compound & symmetry & system & method & remark & result & lab value \\
\hline
ZrVN$_{2}$ & #123 & at the lattice parameters of ZrNbN$_{2}$ & LDA & doubtful & degree of spin polarisation around E$_{F}$ 24.15 %; maximum atom-resolved spin moment 0.499 Bohr magnetons & - \\
RuRhCo2 & Cmmm & - & GGA-PBEsol & - & magnetization M 0.48 μ_B/atom & - \\
Hg2ZnSe3 & I-4m2 & - & PET-OMat-S+D3(BJ) (machine-learned potential) & - & volume 27.1 Å³ per atom & - \\
Ta$_{2}$Nb$_{4}$C$_{3}$ & #164 & - & GGA-PBEsol & doubtful & density of states N(E) averaged over approximately E$_{F}$ ± 0.2 eV 0.343 states/eV per atom & - \\
ordered Zn$_{0.5}$Cd$_{0.5}$SnO$_{3}$ & #146 & - & GGA-PBEsol & - & volume 12.2 Å³ per atom & - \\
ordered Cd$_{0.5}$Zn$_{0.5}$Te & #160 & (0001) biaxial strain, ε = -1.5% & LDA & - & ε$_{⊥}$ (normal to the (0001) plane) 1.114 % & - \\
InAlO$_{3}$ & #167 & at the lattice parameters of LaAlO$_{3}$ & HSE06@PBE & - & calculated direct gap E$_{g}$,dir 3.104 eV & - \\
ordered Si$_{0.5}$Sn$_{0.5}$ & #156 & (0001) biaxial strain, ε = -1% & GGA-PBEsol & - & volume 26.4 Å³ per atom & - \\
ordered Ta$_{0.25}$Nb$_{0.75}$C & #12 & - & GGA-PBE & - & volume 11.2 Å³ per atom & - \\
brookite TiO2 & Pbca & +3% biaxial strain in the (100) plane & GGA-PBE & - & E(ε) − E(0) 15.54 meV atom⁻¹; avg. in-plane stress (+ = tension) 7.146 GPa & - \\
ordered GeS$_{0.5}$Se$_{0.5}$ & #166 & 2 GPa & r²SCAN & - & volume 20.3 Å³ per atom & - \\
NbW$_{4}$GeSi$_{9}$ & #107 & - & MACE-MPA-0 (machine-learned potential) & - & formation energy -0.34 eV/atom & - \\
wurtzite AlSb & - & +1.5% biaxial (0001) strain at constant perpendicular cell length & GGA-PBEsol & - & nearest-neighbor distance averaged over all atoms 2.694 Å; distance from aluminum to the closest atom in its first coordination shell 2.694 Å; largest Al–ligand distance in the first coordination shell 2.698 Å & - \\
Al$_{2}$PCl$_{2}$Br & #10 & - & PET-OMat-S+D3(BJ) (machine-learned potential) & - & bulk modulus B$_{0}$ 14 GPa & - \\
Ag$_{3}$Ga$_{3}$Sn$_{2}$ & #25 & 0.5 GPa & GGA-PBE & - & largest Sn–ligand distance in the first coordination shell 3.542 Å; volumetric change -0.926 % & - \\
ScPbAsI$_{2}$ & #187 & - & HSE & - & calculated energy band gap 1.31 eV & - \\
LiFe$_{2}$CuO$_{6}$ & #155 & at the lattice parameters of LiOs$_{2}$CuO$_{6}$ & GGA-PBE & - & nearest-neighbor distance averaged over all atoms 1.939 Å; average Fe-site bond length (6 nearest neighbors) 1.957 Å & - \\
VW$_{2}$CN$_{2}$ & #156 & - & LDA & - & density of states N(E) averaged over approximately E$_{F}$ ± 0.2 eV 0.336 states/eV per atom & - \\
FeCo$_{2}$Ni$_{3}$ & #12 & - & MACE-MPA-0 (machine-learned potential) & - & formation energy -0.03 eV/atom & - \\
BiSbTe$_{3}$ & - & 2D form & WC & - & electron affinity χ 4.52 eV & - \\
Al$_{3}$SbAs$_{2}$ & #156 & - & GGA-PBE & - & lowest q = 0 optical phonon frequency ν$_{opt}$ (minus sign if imaginary) 53.57 cm⁻¹ & - \\
MoReTe$_{4}$ & #187 & 2 GPa & GGA-PBE & - & density of states N(E) averaged over approximately E$_{F}$ ± 0.2 eV 0.556 states/eV per atom; degree of spin polarisation around E$_{F}$ 30.12 % & - \\
Mn2FeNi & P4mm & +4.5% uniaxial strain along [100] & r²SCAN & - & density of states N(E) averaged over approximately E$_{F}$ ± 0.2 eV 1.123 states/eV per atom; Fermi-surface average of v$_{F}$ 2.374 10⁵ m/s; degree of spin polarisation around E$_{F}$ 6.95 %; maximum atom-resolved spin moment 3.177 Bohr magnetons & - \\
Rb$_{2}$TiF$_{6}$ & #164 & - & PET-MAD-S 1.6 (machine-learned potential) & - & volume 15.9 Å³ per atom & - \\
proustite Ag$_{3}$AsS$_{3}$ & - & (0001) biaxial strain, ε = -2.4% & r²SCAN & - & directionally averaged hole effective mass (harmonic mean) 0.552 mₑ; E(ε) − E(0) 2.450 meV atom⁻¹; avg. in-plane stress (+ = tension) -0.729 GPa & - \\
ZrTa$_{3}$Si$_{4}$ & #25 & - & GGA-PBE & - & formation energy -0.30 eV/atom & - \\
ordered In$_{0.25}$Ga$_{0.25}$Al$_{0.5}$Sb & #156 & (0001) biaxial strain, ε = -1% & HSE & - & calculated direct gap E$_{g}$,dir 0.624 eV & - \\
α-GeTe & - & - & PW91 & - & volume 27.9 Å³ per atom & GeTe (Fm-3m): volume 26.81 Å³/atom (diffraction) \\
MgSnO$_{3}$ & #160 & (0001) biaxial strain, ε = +2% & optB88-vdW & - & E(ε) − E(0) 11.23 meV atom⁻¹; avg. in-plane stress (+ = tension) 5.939 GPa & - \\
Co2GaSn & P4/mmm & at 6 GPa & GGA-PBE & - & Fermi-surface average of v$_{F}$ 4.778 10⁵ m/s; maximum atom-resolved spin moment 0.698 Bohr magnetons & - \\
ordered CuGa$_{0.5}$Al$_{0.5}$O$_{2}$ & #58 & (001) biaxial strain, ε = -1.5% & GGA-PBEsol & - & CBM effective mass 0.59 mₑ & - \\
AgInSn & #8 & +2% biaxial (010) strain at constant perpendicular cell length & GGA-PBE & - & nearest-neighbor distance averaged over all atoms 3.124 Å; largest Ag–ligand distance in the first coordination shell 3.191 Å & - \\